First-principles data

1. M-YTaO4 (space group C2/c), Li substituting for Ta, 1 in 8: r²SCAN theoretical widest gap in the density of states around EF 3.091 eV, theoretical energy gap between occupied and unoccupied states 1.205 eV; vs measured: undoped YTaO4 (C2/c): optical gap = 5.0 eV (single crystal, absorption edge from Tauc plots of polarized transmittance)